First-principles data

Formula, Space group, System, Method, Remark, Result, expt.
PbLaFeSnO₆, No. 7, -, r2SCAN meta-GGA, not the ground state, average electron effective mass 1.50 m₀, -
TaV₅Rh₂ intermetallic, No. 115, -2% equibiaxial strain in (001), HSE06 hybrid DFT, "doubtful: the average over energy may be far from the value at the Fermi level itself, and can even change the other way", electronic density of states near the Fermi level (within about 0.2 eV) 0.308 states/eV per atom, -
SrNiFeF₇ (strontium nickel iron fluoride), No. 5, -, r2SCAN meta-GGA, -, "calculated gap between occupied and unoccupied bands at the sampled k-points (may overestimate the band gap, reported as 0 below 0.1 eV) 1.49 eV", -
Ba2YZrO6, C2/m, -, GGA-PBEsol, -, electronic density of states near the Fermi level (within about 0.2 eV) 1.059 states/eV per atom, -
Li₂Ba₂AsBi, No. 187, -, WC, -, reciprocal of the direction-averaged inverse hole effective mass 0.207 m₀, -
BaSr₃O₃ (barium strontium oxide), No. 46, -, PBEsol+D3, doubtful: it includes the strain energy of another functional's geometry, energy per atom referenced to the R3m atomic arrangement 2.293 meV/atom, -
CsSnSbBr₆, No. 149, -, r2SCAN meta-GGA, -, enthalpy of formation -1.16 eV per atom, -
Ir8Ni3, C2/m, -, SOGGA11, -, electronic density of states near the Fermi level (within about 0.4 eV) 1.264 states/eV per atom, -
CoPtNi₃Al₃ intermetallic, No. 38, +1.5% equibiaxial strain in (010), HSE06 hybrid DFT, -, electronic density of states near the Fermi level (within about 0.2 eV) 0.388 states/eV per atom; strain-induced change in total energy 5.702 meV/atom; mean in-plane stress (negative in compression) 4.775 GPa, -
Mg₄CuPdGe₂ (magnesium copper palladium germanide), No. 187, +1% axial strain in the [1-100] direction, WC, -, electronic density of states near the Fermi level (within about 0.2 eV) 0.343 states/eV per atom, -
cinnabar-type mercury telluride, -, -, HSE03, -, "calculated direct gap Eg,dir 1.306 eV; median optical transition energy 3.281 eV", "HgTe (F-43m): band gap = 0 eV (a semimetal, at an unstated temperature)"
NaAg2AlF6, Fm-3m, at 6 GPa, GGA-PBEsol, -, average electron effective mass 0.45 m₀, -
BePb₄S₅ (beryllium lead sulfide), No. 166, -, GGA-PBEsol, -, cell volume per atom 22.7 A^3/atom, -
In₇AlP₈ (indium aluminum phosphide), No. 38, -, PET-MAD-S 1.6 (machine-learned potential), without LO-TO splitting, ω_max(Γ) 395 cm⁻¹, -
Hf₅TaAlC₃ (hafnium tantalum aluminum carbide), No. 156, -, r2SCAN meta-GGA, -, cell volume per atom 16.2 A^3/atom, -
C5FeO5, C2/c, at 3 GPa, r2SCAN+D3(BJ), -, cell volume per atom 12.8 A^3/atom, C5FeO5 (C2/c) at ambient pressure: volume = 16.01 Å³/atom (diffraction)
CH7F5N6O2S, P-1, at 3 GPa, r2SCAN+D3(BJ), -, distance from O to its farthest first-shell neighbor 1.254 Å; volume change -11.77 %, -
ZrTiNi2Ge4, P4mm, -, SevenNet-l3i5 (machine-learned potential), -, enthalpy of formation -0.61 eV per atom, -
zinc metagermanate (ZnGeO₃), No. 38, -, r2SCAN meta-GGA, -, enthalpy of formation -1.67 eV per atom, -
CaSn₂S₃ (calcium tin sulfide), No. 164, -, GGA-PBEsol, -, cell volume per atom 23.7 A^3/atom, -
Zn₂Ga₃AlIn₂ intermetallic, No. 71, -, HSE06 hybrid DFT, -, calculated bandgap 0.00 eV, -
Nb3Pt3Ge2Si, P-62m, -, PET-OMat-S (machine-learned potential), -, cell volume per atom 16.1 A^3/atom, -
MnCo2B4, Immm, -, HSE06 hybrid DFT, -, calculated bandgap 0.00 eV, -
MgCd₂HgS₄ (magnesium cadmium mercury sulfide), No. 121, +0.8% axial strain in the [100] direction, DFT-LDA, -, average electron effective mass 0.12 m₀, -
Bi4SeS, P-3m1, -, DFT-LDA, doubtful: it includes the strain energy of another functional's geometry, enthalpy of formation -0.20 eV per atom, -
Ni₅CuP (nickel copper phosphide), No. 123, -, GGA-PBEsol, -, electronic density of states near the Fermi level (within about 0.2 eV) 1.016 states/eV per atom, -
Sn₈Ge₇Si, No. 156, -, HSE06 hybrid DFT, -, calculated bandgap 0.00 eV, -
PbMgSSe, R3m, R3m order with 50% unlike pairs, r2SCAN meta-GGA, -, energy per atom referenced to the R-3m atomic arrangement -5.442 meV/atom, -
Ti5Co7, P-3m1, -, EAM (force field), -, elastic stiffness constant C44 33.00 GPa; ν (Hill average) 0.352; aggregate compressional wave velocity VP 5.668 km s⁻¹; transverse acoustic velocity vT in polycrystalline form 2.709 km s⁻¹; Debye temperature ΘD from the average sound velocity 379.2 K, -
Mn3Sn, Fm-3m, -1.5% uniaxial strain along [001], GGA-PBEsol, not the ground state, "orbital contribution to the magnetic moment of the most magnetic element 0.010 μB; strain-induced change in total energy -0.594 meV/atom; σ (uniaxial, tension positive) 1.124 GPa", -
Y₂Pt₃PdSn₂ intermetallic, No. 156, -, GGA-PBEsol, -, enthalpy of formation -1.01 eV per atom, -
Y₂Sn₃Si₂ (yttrium tin silicide), No. 12, -, r2SCAN+rVV10, -, enthalpy of formation -0.44 eV per atom, -